DFT results

| Formula | Space group | Case | Theory | Remark | Result | experiment |
|---|---|---|---|---|---|---|
| GeSi2 | P3m1 | +1% [0001] uniaxial strain | GFN1-xTB (tight binding) | - | orientationally averaged effective hole mass (harmonic average) 0.248 m_e; strain energy 0.903 meV per atom; uniaxial stress σ (positive in tension) 1.274 GPa | - |
| O6SnSr2Ti | Pmm2 | using the Ba2TiSnO6 cell parameters | optB86b-vdW | doubtful | m_e* 0.39 m_e | - |
| wurtzite AlN | P63mc | - | DFT (PBEsol) | - | stiffness matrix element C33 355.5 GPa; stiffness matrix element C44 111.7 GPa; Poisson's ratio (Voigt–Reuss–Hill average) 0.253; empirically predicted hardness H_V 18.08 GPa; isotropic aggregate V_P 10.55 km s⁻¹; transverse wave speed c_T in a polycrystalline solid 6.067 km s⁻¹ | C33 = 390 GPa (wurtzite, 300 K), C44 = 125 GPa (wurtzite, 298 K), Poisson's ratio = 0.234 (polycrystal, ultrasonic), Knoop hardness = 1230 kgf/mm² (100 g load), longitudinal speed of sound = 10.4 km/s, transverse speed of sound = 6280 m/s, or 6.28 km/s (ceramic) |
| Ga6NbTa | P4/mmm | (001)-plane biaxial strain: +3% | WC | - | mean density of states in a window of roughly ±0.2 eV centred on E_F 0.212 states/eV per atom | - |